Calculated properties

LDA run on AlSc2N3 (I4/mmm) finished: volume = 10.1 Å^3/atom
r2SCAN+D3(BJ) run on ZrCl3 (zirconium(III) chloride) (P63/mcm), +1.6% equibiaxial strain in (0001) finished: volume = 27.0 Å^3/atom [expt.: unstrained ZrCl3 (C2/m): volume = 40.84 Å³/atom (diffraction)]
r2SCAN run on CdP2 (cadmium diphosphide) (Pa-3) finished: volume = 21.5 Å^3/atom [expt.: CdP2 (Pna21): volume = 23.07 Å³/atom (diffraction)]
r2SCAN+rVV10 run on PbGe2SnTe5 (P3m1), external pressure of 2 GPa finished: volume = 28.7 Å^3/atom
PET-OMat-S (machine-learned potential) run on MgCuSbBr (P4/mmm) finished: volume = 23.3 Å^3/atom
PBE run on MnGa2Se4 (manganese selenogallate) (I-42m), -0.8% equibiaxial strain in (001) finished: volume = 25.3 Å^3/atom [expt.: unstrained MnGa2Se4 (I-4): volume = 24.76 Å³/atom (diffraction)]
MEAM (force field) run on L10 MnNi (P4/mmm), at 12 GPa finished: volume = 11.0 Å^3/atom [expt.: MnNi (P4/mmm) at ambient pressure: volume = 11.89 Å³/atom (diffraction)]
LDA run on NbTaO5 (Pmn21), +0.5% uniaxial strain parallel to [010] finished: volume = 13.6 Å^3/atom
PBEsol run on ZrTiBa2O6 (P4/mmm) finished: volume = 13.6 Å^3/atom
rSCAN run on HfWN2 (P-6m2) finished: volume = 10.7 Å^3/atom
PET-OMat-S (machine-learned potential) run on IrLaBa2O6 (R-3), +1.2% equibiaxial strain in (0001) finished: volume = 16.3 Å^3/atom
PET-OMat-S (machine-learned potential) run on ZnCuH3 (Pm-3m), external pressure of 3 GPa finished: volume = 8.4 Å^3/atom
PBEsol run on NiCoHfSi2 (I-4m2), -1% uniaxial strain parallel to [110] finished: volume = 13.0 Å^3/atom
PET-MAD-S 1.6 (machine-learned potential) run on TiNbSi2 (P-6m2) finished: volume = 15.5 Å^3/atom
PBEsol run on CuSrSb (P63/mmc) finished: volume = 25.2 Å^3/atom
PET-OMAD-S (machine-learned potential) run on Zr2Hf5C7 (C2/m) finished: volume = 12.4 Å^3/atom
vdW-DF2 run on N-phase sodium metaniobate, -1.5% uniaxial strain parallel to [0001] finished: volume = 12.7 Å^3/atom [expt.: unstrained NaNbO3 (R3c): volume = 11.93 Å³/atom (84 K, diffraction)]
rev-vdW-DF2 run on SiC (carborundum) (P-6m2), optimized from the WC prototype finished: volume = 9.1 Å^3/atom [expt.: SiC (R3m): volume = 10.36 Å³/atom (diffraction)]
PBEsol run on AuSn8Sb (C222), -0.75% biaxial strain in the (010) plane finished: volume = 26.4 Å^3/atom
PBE run on Si5C3Ge2 (R3m), +2% biaxial strain in the (0001) plane finished: volume = 14.3 Å^3/atom
PET-MAD-S 1.6 (machine-learned potential) run on GaInN2 (P3m1), +0.5% equibiaxial strain in (10-10) finished: volume = 13.5 Å^3/atom
MACE-MPA-0 (machine-learned potential) run on MgHgTe2 (P63mc) finished: volume = 35.8 Å^3/atom
PET-OMat-S (machine-learned potential) run on CaCu5-type Co5La finished: volume = 14.5 Å^3/atom [expt.: volume = 14.96 Å³/atom (diffraction)]
LDA run on cubic perovskite YAlO3 (Pm-3m), at 15 GPa finished: volume = 9.2 Å^3/atom [expt.: YAlO3 (P63/mmc) at ambient pressure: volume = 12.34 Å³/atom (diffraction)]